Calculated properties

[SCAN] elemental bismuth (Bi) (space group P4/nmm, No. 129), at 1 GPa (remark: doubtful): V/N = 33.4 Å³ per atom [measured: Bi (R-3m) at ambient pressure: volume = 35.39 Å³/atom (diffraction)]
[DFT-PBEsol] Ca3ZrHf2O9 (space group P4/mmm, No. 123): V/N = 13.6 Å³ per atom
[DFT-PBEsol] Al2PAs (space group Cm, No. 8): V/N = 21.7 Å³ per atom
[DFT-PBE] HfZr2SnO8 (space group C222, No. 21): V/N = 14.6 Å³ per atom
[rVV10] InNbZr2H6 (space group Amm2, No. 38), at 1.5 GPa: V/N = 11.1 Å³ per atom
[EAM (force field)] Ti (space group Fm-3m), +3% biaxial strain in the (110) plane: V/N = 18.6 Å³ per atom [measured: unstrained Ti (P63/mmc): volume = 17.66 Å³/atom (diffraction)]
[r2SCAN+rVV10] In3Ga4AlSb8 (space group Pm): V/N = 30.8 Å³ per atom
[DFT (LDA)] HfZr (space group Pm-3m, No. 221): V/N = 20.8 Å³ per atom
[DFT-PBE] BFN (Ba2FeNbO6) (space group P4/mmm, No. 123) (remark: not the ground state): V/N = 13.7 Å³ per atom
[MACE-MPA-0 (machine-learned potential)] MgZnGe2O6 (space group Cm, No. 8): V/N = 11.5 Å³ per atom
[PET-OMat-S (machine-learned potential)] wurtzite indium(III) arsenide (space group P63mc, No. 186): V/N = 29.7 Å³ per atom [measured: InAs (F-43m): volume = 27.79 Å³/atom (diffraction)]
[DFT (r2SCAN)] LaRu3Si2 (space group P6/mmm, No. 191) (remark: doubtful: it relaxed to a cell whose proportions differ from the given one's by over 8%): V/N = 16.7 Å³ per atom [measured: LaRu3Si2 (P63/m): volume = 16.55 Å³/atom (diffraction)]
[CHGNet 0.3.0 (machine-learned potential)] BiPd (space group P63/mmc, No. 194), under uniaxial strain of +2.4% in the [1-100] direction: V/N = 23.2 Å³ per atom [measured: unstrained BiPd (P63/mmc): volume = 22.04 Å³/atom (diffraction)]
[PET-MAD-S 1.6 (machine-learned potential)] θ-TaN (space group P-6m2), -4.5% biaxial strain in the (0001) plane: V/N = 9.9 Å³ per atom [measured: unstrained TaN (P-6m2): volume = 10.78 Å³/atom (diffraction)]
[DFT-PBE] La2CrO4 (space group I4/mmm, No. 139): V/N = 13.5 Å³ per atom
[DFT-PBE] Li2SrTaNbSe7 (space group Cmmm, No. 65): V/N = 23.7 Å³ per atom